Simulation summary

At the MS2 level, MgZnSe2 (Aem2) (remark: doubtful: it includes the strain energy of another functional's geometry) shows an energy of formation of -1.0 eV/atom. At the GGA-PBEsol level, AlKSe2 (I-42d, tetragonal) (at 6 gigapascals) shows a calculated smallest direct gap of 2.567 eV. According to r²SCAN, NaLiBa2Nb4O12 (I4/mmm) (at 3 GPa) has a lattice constant a of 7.980 Å, a lattice constant c of 8.004 Å, a density of 5.656 g/cm³, a mean distance to the nearest neighbour of 2.140 Å, a shortest distance from Li to its first shell of neighbours of 2.570 Å and a longest distance from Li to its first shell of neighbours of 2.939 Å. According to HSE06, Pb2AgPdCa (I-4m2, tetragonal) (remark: doubtful: it includes the strain energy of another functional's geometry) has an energy of formation of -0.3 eV/atom. According to GGA-PBEsol, Pd7Li3 (C2/m) has a mean distance from the Pd site to its 12 nearest neighbours of 2.695 Å. According to PET-OMAD-S (machine-learned potential), VPbO3 (Pnma, orthorhombic) (same cell size and shape as CaVO3) has a shear modulus (Hill average) of 115.2 GPa, a Young's modulus (Hill average) of 304.1 GPa, a Poisson's ratio (Hill average) of 0.320, a longitudinal speed of sound in a polycrystal of 6.684 km/s, a transverse speed of sound in a polycrystal of 3.438 km/s and an elastic Debye temperature of 524.5 K. At the PET-MAD-S 1.6 (machine-learned potential) level, TlInF6 (R-3, rhombohedral) (remark: doubtful: it relaxed to a cell whose proportions differ from the given one's by over 8%) shows a volume of 15 Å³/atom. According to SevenNet-0 (machine-learned potential), Ta2Co2AlP (I-42d) has a volume of 15 Å³/atom. According to r²SCAN, NaZnSb (sodium zinc antimonide) (P4/nmm, tetragonal) (-1.5% (001) biaxial strain) has a calculated band gap of 0.0 eV. According to r2SCAN+D3(BJ), C13H9NSe (P2_12_12_1, orthorhombic) (at 1 gigapascals) (remark: without LO-TO splitting) has a top optical phonon of 3225 cm-1. According to HISS, C6H6N4O2 (P-1) (+2% biaxial strain in the (100) plane) has a calculated band gap of 4.6 eV. At the HSE06+D3 level, CdClI (P2_1/m, monoclinic) shows a calculated smallest direct gap of 3.530 eV and a hole mass (harmonic mean over directions) of 0.731 m_e. According to r²SCAN, Al3BNAs3 (Cm, monoclinic) has a density of 3.976 g/cm³, a mean distance to the nearest neighbour of 2.032 Å, a lattice constant a of 12.03 Å, a lattice constant b of 3.636 Å, a lattice constant c of 6.397 Å and a β of the conventional cell of 99.28 °. At the GGA-PBEsol level, MnZn6 (Cmmm) shows a volume of 15 Å³/atom. According to r²SCAN, AsO2 (I41/amd) has a volume of 12 Å³/atom. Measurements on AsO2 (Pnma) find a volume of 13.63 Å³/atom (diffraction). At the vdW-DF-cx level, AgAuBr5 (C2/m, monoclinic) (remark: doubtful: it relaxed to a cell whose proportions differ from the given one's by over 8%) shows an energy of formation of -0.4 eV/atom. According to HISS, Ba2Mg6In (P-3m1) has a volume of 31 Å³/atom. At the rev-vdW-DF2 level, WTaS2Te2 (P3m1, trigonal) (-1.2% (0001) biaxial strain) shows a volume of 21 Å³/atom. At the GLLB-SC level, Li2Sr2STeF2 (P4mm, tetragonal) shows a hole mass (harmonic mean over directions) of 0.733 m_e. At the LDA level, C3H6N8 (P-1, triclinic) (at 2 gigapascals) shows a calculated smallest direct gap of 3.981 eV. At the LDA level, AuCs3Ge4 (Pmmn, orthorhombic) shows a mean electron mass of 1.09 m_e. According to vdW-DF3-opt2, GaBP2 (R3m, rhombohedral) has a volume of 16 Å³/atom. According to B3PW91, In2NaAgTe4 (Pmm2, orthorhombic) has a calculated band gap of 1.3 eV. At the GGA-PBEsol level, Al8PAs4Sb3 (R3m, rhombohedral) (same cell size and shape as Ga8PAs4Sb3) shows a mean electron mass of 0.35 m_e.